{"compound": "ZnCdMg2Te4", "space_group": "Pmm2, No. 25", "method": "PET-OMat-S+D3(BJ) (machine-learned potential)", "ΔE relative to the P-4m2 configuration [meV per atom]": -3.230}
{"compound": "Fe3MoB4", "space_group": "Cm, No. 8", "method": "MACE-MPA-0 (machine-learned potential)", "atomic volume [Å³/atom]": 8.6}
{"compound": "Cd3Zn2STe4", "space_group": "Cm", "system": "at 1 GPa", "method": "PBEsol", "direction-averaged hole mass m_h (harmonic mean) [mₑ]": 0.175}
{"compound": "FeLiBr2I2", "space_group": "C2, No. 5", "system": "+1.5% biaxial strain in the (001) plane, other dimensions held", "method": "vdW-DF2", "direction-averaged hole mass m_h (harmonic mean) [mₑ]": 2.695, "max. atomic spin moment m_s [Bohr magnetons]": 3.536}
{"compound": "GaCrV2O6", "space_group": "R3, No. 146", "method": "LDA", "magnetic moment per atom [μB per atom]": 0.10}
{"compound": "Cd3HgS3Te", "space_group": "P3m1, No. 156", "system": "on the lattice of HgMg3S3Te", "method": "ωB97X", "calculated minimum vertical band gap [eV]": 4.456}
{"compound": "Cd4BeMgS6", "space_group": "Cm, No. 8", "system": "on the lattice of MgBeHg4S6", "method": "r²SCAN", "m_e* [mₑ]": 0.22}
{"compound": "CoNb15", "space_group": "Cmmm, No. 65", "system": "+1.6% uniaxial strain along [010], other dimensions held", "method": "HSE06", "electronic DOS in a window of about ±0.4 eV centered on the Fermi energy [states/eV per atom]": 0.977}
{"compound": "Hg2CdMgSe4", "space_group": "P-1, No. 2", "system": "+2.4% biaxial strain in the (010) plane, other dimensions held", "method": "HSE06", "calculated minimum vertical band gap [eV]": 2.120}
{"compound": "WTaCSi", "space_group": "R3m, No. 160", "method": "HSE06", "remark": "doubtful: it includes the strain energy of another functional's geometry", "E_form [eV per atom]": -0.12}
{"compound": "Ag2HgSiS3Se", "space_group": "Cm", "method": "BEEF-vdW", "E_form [eV per atom]": -0.32}
{"compound": "InCu4Mn", "space_group": "F-43m, No. 216", "system": "spins up-up-down-down", "measured": "InCu4Mn (P63mc): ordered moment = 4.5 μB (for Mn, at 22 K, by neutron diffraction)", "method": "LDA", "electronic DOS in a window of about ±0.4 eV centered on the Fermi energy [states/eV per atom]": 0.489, "max. atomic spin moment m_s [Bohr magnetons]": 3.519}